formula & symmetry & system & method & remark & result & experiment \\
\hline
Tl$_2$Te$_5$ & C2/c, #15 & - & rVV10 & - & mean distance from the Tl site to its 4 nearest neighbours 3.266 Å & - \\
ZnBeSeTe & Pmm2, #25 & (010) in-plane biaxial strain of -2% & DFT-r2SCAN & - & longest distance from Te to its first shell of neighbours 2.567 Å; strain normal to the (010) plane 1.297 % & - \\
Cu$_2$Gd & Imma, #74 & - & DFT-HSE06 & - & density of states within about 0.2 eV of the Fermi level 0.525 states/eV per atom; spin polarisation near the Fermi level 4.56 %; largest spin moment on one atom 7.198 μB & - \\
Co$_4$TiGe$_3$ & I4/mmm, #139 & (001) in-plane biaxial strain of +2.4% & DFT-r2SCAN & - & net magnetic moment 0.5 μB per atom & - \\
LaBi & P4/mmm & - & DFT-HSE06 & - & density of states within about 0.2 eV of the Fermi level 0.465 states/eV per atom & - \\
Ru$_2$MoTi & P4/mmm, #123 & (100) in-plane biaxial strain of -0.8% & TPSS & - & mean Fermi velocity 4.268 10⁵ m/s & - \\
XeF$_2$ & I4/mmm, #139 & - & HSE06+D3 & - & volume 23 Å³ per atom & - \\
Mg2Ni2Si3 & C2/m & - & WC & - & computed band gap 0.0 eV & - \\
CsRbLi2GeO4 & P-1 & - & DFT-r2SCAN & - & density 4.342 g/cm³; mean distance to the nearest neighbour 2.062 Å; lattice constant a 5.655 Å; lattice constant b 5.812 Å; lattice constant c 8.967 Å; mean distance from the Ge site to its 4 nearest neighbours 1.778 Å & - \\
In$_2$Ca$_3$O$_6$ & I4/mmm, #139 & - & SevenNet-0 (machine-learned potential) & without LO-TO splitting & highest zone-center phonon frequency 646 cm⁻¹ & - \\
PbOsF6 & R-3m & - & DFT-HSE06 & - & formation energy -2.0 eV per atom & - \\
Sc3Ag3VS8 & R-3m & - & DFT-r2SCAN & - & density of states within about 0.4 eV of the Fermi level 0.366 states/eV per atom; spin polarisation near the Fermi level 50.31 %; largest spin moment on one atom 1.355 μB & - \\
PbO & Cmce, #64 & using the SnO cell parameters & r2SCAN+rVV10 & - & hole mass (harmonic mean over directions) 1.117 m_e & - \\
WTiZrTe$_6$ & P-31m, #162 & - & rev-vdW-DF2 & - & density of states within about 0.4 eV of the Fermi level 0.549 states/eV per atom; energy relative to the P312 order 1.695 meV/atom & - \\
2H-WSe$_2$ & - & - & rev-vdW-DF2 & - & computed smallest direct gap 1.516 eV & smallest direct gap 1.69 eV (as the energy of the A exciton, extrapolated to 0 K, by reflectance contrast spectroscopy, on a flake 20 nm thick) \\
InAg$_2$AsSe$_4$ & I-4, #82 & - & DFT-r2SCAN & - & formation energy -0.2 eV per atom & - \\
AlB2-type CrB$_2$ & - & (0001) in-plane biaxial strain of +1% & AM05 & - & volume 7 Å³ per atom & unstrained CrB2 (P6/mmm): volume 7.82 Å³/atom (diffraction) \\
Fe2Au5Si & Pbam & - & DFT-r2SCAN & not the ground state & net magnetic moment 0.8 μB per atom & - \\
Zr3VS3Se5 & P3m1 & - & rev-vdW-DF2 & - & spin polarisation near the Fermi level 4.13 %; largest spin moment on one atom 1.203 μB & - \\
Cs$_4$Li$_2$PBi & Amm2, #38 & - & DFT-HSE06 & - & computed smallest direct gap 1.290 eV; median energy of the optical transitions 3.494 eV & - \\
NbMoHf & I4mm, #107 & - & DFT-PBEsol & - & formation energy -0.1 eV per atom & - \\
BaSrPbF6 & Imm2 & -1% uniaxial strain along [100] & DFT-PBEsol & - & volume 17 Å³ per atom & - \\
In2Ga4Te3S3 & Cm & - & r2SCAN+D3(BJ) & - & lattice constant a 16.80 Å; lattice constant b 3.931 Å; lattice constant c 10.16 Å; density 5.060 g/cm³; mean distance to the nearest neighbour 2.483 Å; β of the conventional cell 105.1 ° & - \\
Re$_2$Y$_2$CSi$_2$ & C2/m, #12 & 9 GPa & DFT-PBEsol & - & volume 16 Å³ per atom & - \\
Ni$_6$SiGe & R-3m, #166 & +1% [0001] uniaxial strain & DFT-r2SCAN & - & volume 11 Å³ per atom & - \\
Al$_3$B$_2$Sb$_5$ & I-4m2, #119 & - & DFT-r2SCAN & - & lattice constant a 4.082 Å; lattice constant c 29.65 Å; density 4.782 g/cm³; mean distance to the nearest neighbour 2.501 Å & - \\
Pb$_3$Si$_{13}$ & R3m, #160 & 6 GPa & DFT-r2SCAN & - & volume 22 Å³ per atom & - \\
BC8 Si & - & - & DFT-PBEsol & - & volume 18 Å³ per atom & volume 18.26 Å³/atom (diffraction) \\
AlW3 & Immm & - & DFT-PBEsol & - & density of states within about 0.2 eV of the Fermi level 0.654 states/eV per atom; mean Fermi velocity 4.095 10⁵ m/s & - \\
CaO$_2$ & I4/mmm, #139 & - & HSE12 & - & computed band gap 5.6 eV & - \\
SnAu$_2$SrBa & Imm2, #44 & ordering with Imm2 symmetry, 47% of pairs unlike & PET-MAD-S 1.6 (machine-learned potential) & - & formation energy -0.8 eV per atom & - \\
Rb$_3$SiTe$_3$ & C2/m, #12 & - & SevenNet-0 (machine-learned potential) & - & bulk modulus 10 GPa & - \\